compound; space group; system; method; remark; result; measured
NiPt15Se16 (nickel platinum selenide); Fmmm; -; DFT (r2SCAN); -; calculated energy band gap 0.1 eV; -
Re2N (rhenium nitride); P6_3/mmc; -; DFT (PBEsol); -; total magnetic moment per atom 0.0 μ_B/atom; -
ZnIn2SnP4 (zinc indium tin phosphide); I-42m; Mg_In; a hydrogen-like model (on r2SCAN's band mass); a hydrogen-like estimate; "acceptor CTL w.r.t. VBM 0.03 eV; distance of the deepest charge transition level from the closer band edge 0.03 eV"; -
F64H16Na15Pt8Tl; C2; -; hybrid DFT (HSE06); -; calculated SOC-corrected band gap 3.69 eV; -
Mg3In2S6 (magnesium indium sulfide); R3; -; DD-r2SCANH with spin-orbit coupling; -; calculated energy band gap 3.5 eV; -
Y2Rh3Ga; R-3m; -; r2SCAN, for its lowest face; -; "surface energy γ 1.59 J/m^2; electron work function 3.62 eV"; -
Ru7B3 (ruthenium boride); P6_3mc; C_i; DFT (r2SCAN); -; "binding energy of a single interstitial C atom -2.12 eV; relaxation volume of one C interstitial 7.0 Å³; C-induced change in net cell magnetic moment (one atom added) 0.00 Bohr magnetons"; -
Sr7CaRu8F48 (strontium calcium ruthenium fluoride); P-1; -; DFT (r2SCAN); the magnetic order is undecided; total magnetic moment per atom 0.0 μ_B/atom; -
Ta5Re3; P4/mmm; -; r2SCAN+rVV10; -; bulk modulus K 278 GPa; -
RuRh7; Fm-3m; dilute Cu solute; DFT (r2SCAN); -; "solution energy of Cu -0.33 eV; copper solution energy E_sol at saturation -0.33 eV; change in crystal volume on incorporating a single copper impurity -1.4 Å³; solution enthalpy difference (at saturation minus from the element) 0.00 eV"; -
CuC6O4N6H4; C2/m; (20-1) surface; r2SCAN+rVV10; -; surface formation energy 0.2 J/m^2; -
intermetallic YNi2Ga; Pnma; -; r2SCAN+rVV10; -; atomic volume 16 Å^3/atom; -
tetragonal zircon BiVO4; I41/amd; (100) surface; DFT (r2SCAN); -; energy of adsorption Ead of H bound to an anion 0.13 eV; -
FNZr; Pmmn; -; hybrid DFT (HSE06); -; calculated energy band gap 3.1 eV; -
intermetallic TmMg7; Cmcm; (001) facet; DFT (r2SCAN); on (001), with the saddle 0.14 eV below the gas; DFT-r2SCAN reaction barrier for H2 dissociation starting from the free molecule and clean surface 0 eV; -
NaDyS2 (sodium dysprosium sulfide); R-3m; -; r2SCAN+rVV10; -; "elastic shear modulus 36 GPa; E-modulus 87 GPa"; -
Cd5OS4; I-4m2; -; r2SCAN+rVV10; -; "volumetric mass density 5.14 g/cm3; energy above the convex hull of competing phases 53 meV per atom; cohesion energy 3.02 eV atom⁻¹"; -
C2SiV4; Cmcm; Ni_i; DFT (r2SCAN); -; "binding energy of a single interstitial Ni atom -2.51 eV; relaxation volume of one Ni interstitial 13.9 Å³; Ni-induced change in net cell magnetic moment (one atom added) 0.00 Bohr magnetons"; -
Cu5Zn4Te3O18; C2/c; (100) surface; DFT (r2SCAN); -; surface formation energy 0.9 J/m^2; -
Zr2Al4C5; R-3m; -; DFT (r2SCAN); -; "elastic shear modulus 138 GPa; E-modulus 334 GPa"; -
mitrofanovite Pt3Te4; -; -; RPBE; on (0001); "areal double-layer capacitance Cdl from DFT-RPBE 14.0 μF/cm²; DFT-RPBE potential of zero charge (pzc) -0.35 V"; -
Y8C3O2; C2/m; (100) surface; DFT (r2SCAN); -; vacuum work function 3.7 eV; -
Ba2Cu2HfSe5 (barium copper hafnium selenide); C2/m; -; hybrid DFT (HSE06); -; calculated energy band gap 0.8 eV; -
RbRh2Sb2; I4/mmm; -; r2SCAN+rVV10; -; enthalpy of formation -0.5 eV atom⁻¹; -
InS (indium sulfide); Pnnm; Pd_In; r2SCAN, against HSE06's band edges; -; "position of the defect's donor level below E_CBM 1.87 eV; acceptor CTL w.r.t. VBM 1.04 eV; distance of the deepest charge transition level from the closer band edge 1.04 eV"; -
monazite-type O4PbSe; -; -; hybrid DFT (HSE06); -; "calculated smallest direct band-gap energy Eg,dir 5.07 eV; calculated SOC-corrected band gap 4.71 eV"; band gap = 4.3 eV (powder, diffuse reflectance)
Ag2AsSe3; Imm2; -; r2SCAN+rVV10; -; "volumetric mass density 5.80 g/cm3; energy above the convex hull of competing phases 54 meV per atom; cohesion energy 2.99 eV atom⁻¹; electronic DOS g(EF) 0.48 per eV per atom"; -
intermetallic Mn2Zn5; C2/c; -; DFT (r2SCAN); -; total magnetic moment per atom 0.0 μ_B/atom; -
V2B3; Cmcm; dilute Os solute; DFT (r2SCAN); -; "enthalpy of solution of Os substituting for V 0.17 eV; enthalpy of solution of Os substituting for V at the solubility limit 0.30 eV; misfit volume of substitutional osmium on the vanadium sublattice 1.5 Å³"; -
half-Heusler BiCePd; -; -; r2SCAN+rVV10; -; "elastic shear modulus 37 GPa; E-modulus 96 GPa"; -
LiMn3O6 (lithium manganese oxide); Cm; (201) facet; DFT (r2SCAN); -; surface formation energy 0.5 J/m^2; -
Ti7TaC8 (titanium tantalum carbide); Fm-3m; -; DFT (r2SCAN); -; total magnetic moment per atom 0.0 μ_B/atom; -